DFT results

When Cr6S in P-31m is calculated with DFT (r2SCAN), the calculated energy gap is 0.00 eV. We ran r²SCAN+SOC on Si4Ge3Sn in Pm and found that its formation energy from the elements is 0.08 eV atom⁻¹. We ran DFT (LDA) on Sn2InTe3 in P-3m1 (remark: doubtful: it includes the strain energy of another functional's geometry) and found that its formation energy from the elements is -0.27 eV atom⁻¹. We ran DFT-PBEsol on BaSeBr in Immm and found that its low-frequency dielectric constant is 7.4. When Fe2GaV in P4/mmm (fixed VGaRu2 cell) is calculated with DFT-PBEsol (remark: doubtful), the lowest optical-branch frequency at the BZ center (negative for an imaginary mode) is 37.07 cm-1. When In5P3AsSb in Cm (+1.5% biaxial strain in the (001) plane) is calculated with GFN1-xTB (tight binding), the mean atomic volume is 28.5 Å^3/atom. When MnCu2Sb in Fm-3m is calculated with SevenNet-l3i5 (machine-learned potential), the lowest optical-branch frequency at the BZ center (negative for an imaginary mode) is 78.30 cm-1. When KNa4CuO2Se in P4/mmm (+3% uniaxial strain along [001]) is calculated with DFT (r2SCAN), the low-frequency dielectric constant is 8.0. We ran DFT (r2SCAN) on BaHBrCl in Pm ((001) in-plane biaxial strain of -1%) and found that its lowest optical-branch frequency at the BZ center (negative for an imaginary mode) is 47.19 cm-1, its orientationally averaged electronic relative permittivity εr,∞ is 3.007 and its zero-frequency electronic refractive index (directional average) is 1.734. When TiRh3In2 in P4/mmm is calculated with MACE-MPA-0 (machine-learned potential), the bulk modulus B0 is 134 GPa. We ran vdW-DF3-opt1 on W4TiTa3 in P4/mmm and found that its N(E) within ~0.2 eV of EF is 0.946 states/eV per atom. We ran DFT-PBEsol on HgMg6S6Se in R3m and found that its calculated energy gap is 1.22 eV. When MgSr5Se4S2 in C2/m is calculated with DFT-PBEsol (remark: doubtful), the electron effective mass m* is 0.39 mₑ. When Cu2TaMg in P4/mmm is calculated with hybrid DFT (HSE06), the N(E) within ~0.2 eV of EF is 0.460 states/eV per atom and the average electron speed at the Fermi level is 6.839 10⁵ m/s. When NaHS in I4/m (+2.4% biaxial strain in the (001) plane) is calculated with DFT (r2SCAN), the calculated minimum vertical band gap is 3.462 eV. We ran DFT-PBEsol on AlIn2P2As in Cm (remark: doubtful) and found that its low-frequency dielectric constant is 13.6. When AlInP2 in I-42d is calculated with GFN1-xTB (tight binding), the lowest optical-branch frequency at the BZ center (negative for an imaginary mode) is 70.38 cm-1. In the lab, LaBr3 (P63/m) shows a formation enthalpy of -907.3 kJ/mol (powder, 298.15 K, solution calorimetry in HCl). We ran rev-vdW-DF2 on lanthanum tribromide (LaBr3) in Cmcm and found that its formation energy from the elements is -2.36 eV atom⁻¹. When Co6Ti4ScLu in I4/mmm (at p = 5 GPa) is calculated with DFT (r2SCAN), the mean atomic volume is 13.9 Å^3/atom. We ran HISS on NbTi4HfN6 in P4/mmm and found that its N(E) within ~0.4 eV of EF is 0.329 states/eV per atom. In experiments on unstrained Ga2S3 (α, monoclinic, Cc), the optical gap is 3.44 eV. When digallium trisulfide (Ga2S3) in Imm2 ((001) in-plane biaxial strain of +1%) is calculated with B1WC, the calculated minimum vertical band gap is 2.629 eV. When PdRhY2 in Fm-3m is calculated with DFT (r2SCAN), the length of lattice vector a is 6.915 angstrom, the crystal density is 7.776 g/cm3 and the ⟨dNN⟩ is 2.994 angstrom. We ran DFT (r2SCAN) on Ni3FeB2 in Fmm2 (remark: not the ground state) and found that its N(E) within ~0.2 eV of EF is 0.618 states/eV per atom, its DOS spin polarization near EF is -45.63 % and its maximum site-projected spin moment is 2.611 μB. When PdBa2H4 in I4/mmm is calculated with DFT (r2SCAN), the crystal density is 5.141 g/cm3, the ⟨dNN⟩ is 2.201 angstrom, the length of lattice vector a is 4.085 angstrom, the lattice parameter c is 14.91 angstrom and the mean bond length between the Ba site and its 8 nearest neighbours is 2.762 angstrom. When GaInIr2 in P4/mmm is calculated with r²SCAN+SOC, the mean atomic volume is 15.3 Å^3/atom. When Ta2Te3Se in P-3m1 is calculated with optB86b-vdW (remark: doubtful: it includes the strain energy of another functional's geometry), the formation energy from the elements is -0.42 eV atom⁻¹. We ran DFT (LDA) on Ag2ZnSnTe4 in I-4 and found that its mean atomic volume is 30.6 Å^3/atom. When AuRbS2 in P4/mbm is calculated with DFT (r2SCAN), the lowest optical-branch frequency at the BZ center (negative for an imaginary mode) is 28.49 cm-1, the average lattice thermal conductivity at 300 K is 4.136 W/(m K), the lattice thermal conductivity κ⊥ (normal to c) at 300 K is 1.029 W/(m K), the κL,c(300 K) is 10.35 W/(m K) and the direction-averaged lattice contribution to the thermal conductivity at 300 K with every element isotopically pure is 4.177 W/(m K). We ran AM05 on Sc4Te5Se in C2 and found that its reciprocal of the direction-averaged inverse hole effective mass is 0.154 mₑ and its energy relative to the composition-weighted average of Sc2Se3 and Sc2Te3 in their R-3c forms is 12.32 meV per atom. We ran r²SCAN+rVV10 on CdZn3S4 in R3m (at 0.5 GPa) and found that its mean atomic volume is 20.5 Å^3/atom. When Ga3InSb3As in Pm is calculated with DFT (r2SCAN), the mean atomic volume is 28.7 Å^3/atom. We ran rVV10 on Ta2Fe2Te5Se in Pm and found that its N(E) within ~0.4 eV of EF is 0.635 states/eV per atom, its DOS spin polarization near EF is -8.57 %, its G_VRH is 20.44 GPa, its Young's modulus E in the Hill approximation is 51.13 GPa, its highest Γ-point phonon frequency of the simulation cell is 261.6 cm-1 and its maximum site-projected spin moment is 2.149 μB.